[GGA-PBEsol] K2LaO6Ru [Fm-3m, cubic], neutral vacancy on the oxygen sublattice (VO), supercell size: 30 atoms: density of states within about 0.4 eV of the Fermi energy = 0.552 states/eV per atom
[GGA-PBEsol] Co3Ge2Zn2 [R-3m, rhombohedral], rhodium on the cobalt site (RhCo) (11-fold site), 1-in-12 replacement: density of states within about 0.4 eV of the Fermi energy = 0.679 states/eV per atom
[r²SCAN] NbSn2S6 [R-3]: density of states within about 0.4 eV of the Fermi energy = 0.240 states/eV per atom
[HSE12s] FMnO3Sr2 [P4/nmm, tetragonal], (1 0 0) slab, 3.8 Å thick layer (remark: not the ground state): computed E_g = 2.38 eV
[r²SCAN] H4Ra4STe [Cmmm, orthorhombic]: heat of formation = -1.12 eV per atom
[HSE] GaRh4Sc3 [R-3m, rhombohedral], cadmium on the gallium site (CdGa), 1-in-4 replacement: density of states within about 0.4 eV of the Fermi energy = 0.204 states/eV per atom
[HSEsol] YRuGa5 [P4/mmm], Fe substituting for Ru, 1 in 4: density of states within about 0.4 eV of the Fermi energy = 0.289 states/eV per atom
[PET-OMat-S+D3(BJ) (machine-learned potential)] BiCuRb5Sb [R3m, rhombohedral]: V/N = 39.7 Å³ per atom
[r²SCAN] Ag2MgSe4Sn [I-42m, tetragonal], silicon on the tin site (SiSn), 1-in-4 replacement: lattice parameter a = 5.893 Å, unit-cell parameter c = 12.36 Å, mean distance between the dopant and its 4 nearest neighbours = 2.304 Å, per-atom volume change ΔV/V_0 = -2.146 %
[SevenNet-0 (machine-learned potential)] Au3Sn3Sr [Pmmn, orthorhombic] (remark: doubtful: it relaxed to a cell whose proportions differ from the given one's by over 8%): bulk modulus B = 56 GPa
[GGA-PBEsol] InGa4Al [C2/m], (110) surface, 11.8 Å film: average nearest-neighbor distance = 2.688 Å, film thickness (nucleus to nucleus) = 10.53 Å, minimum distance between any two atoms = 2.627 Å
[r²SCAN] AuLa2Pd4Sb3 [P-4m2, tetragonal], neutral vacancy on the antimony sublattice (VSb) (4-fold site), supercell size: 30 atoms: density of states within about 0.4 eV of the Fermi energy = 0.517 states/eV per atom
[MS1] CrPt5 [P4/mmm, tetragonal] (remark: doubtful: the cells may differ in a second way, such as a distortion that only some of them made, so their differences needn't come from the stated change): net spin moment = 0.20 μB/atom
[GGA-PBEsol] ClO2SbSr [P2_1/m, monoclinic]: bulk modulus B = 39 GPa
[GGA-PBEsol] LaScAl2 [Fm-3m], Y substituting for Sc, 1 in 8: density of states within about 0.4 eV of the Fermi energy = 0.508 states/eV per atom
[vdW-DF-cx] MgLa2Ga2, (100) film, about 8 Å thick (on the ordered crystal's own axes): computed E_g = 0.00 eV
[r²SCAN] Y2SbTe [R-3m], neutral Te-on-Sb antisite, 28-atom cell: average outward breathing displacement of the defect's nearest neighbours = 0.059 Å, maximum host-atom displacement = 0.060 Å
[r²SCAN+D3(BJ)] AlGa3I4S4 [Cm, monoclinic]: hole effective mass (harmonic mean over directions) = 0.790 mₑ, Voigt–Reuss–Hill shear modulus = 12.57 GPa, Hill-averaged Young's modulus = 30.80 GPa, mixing energy relative to GaSI and AlSI in the Pmn21 structure = 0.761 meV atom⁻¹, VRH Poisson's ratio = 0.225
[GGA-PBEsol] AlGaV4 [Cmmm, orthorhombic]: density of states within about 0.4 eV of the Fermi energy = 0.965 states/eV per atom, mixing energy relative to V2Ga and V2Al in the I4/mmm structure = 5.627 meV atom⁻¹
[GGA-PBEsol] Ti5Ga2C3 [R-3m], neutral Ti vacancy (site 1 of 3), 40-atom cell: density of states within about 0.4 eV of the Fermi energy = 0.392 states/eV per atom
[PET-OMAD-S (machine-learned potential)] Ti5AlSb2 [I4/mcm]: Voigt–Reuss–Hill shear modulus = 61.06 GPa, Hill-averaged Young's modulus = 155.8 GPa, stiffness matrix element C11 = 222.8 GPa, stiffness matrix element C12 = 86.95 GPa, stiffness matrix element C13 = 58.80 GPa, stiffness matrix element C33 = 194.9 GPa
[HSE] BrCsO4 [I4_1/amd, tetragonal]: V/N = 21.1 Å³ per atom [lab value: volume = 20.42 Å³/atom (diffraction)]
[r²SCAN] Ta3Ni [Pm-3n], Sc substituting for Ta, 1 in 24: lattice parameter a = 5.070 Å, mean distance between the dopant and its 14 nearest neighbours = 2.971 Å, per-atom volume change ΔV/V_0 = 0.304 %
[HSE] Sr3Sn4Sb [I4/mcm], neutral Sr vacancy (11-fold site), 32-atom cell: density of states within about 0.4 eV of the Fermi energy = 0.336 states/eV per atom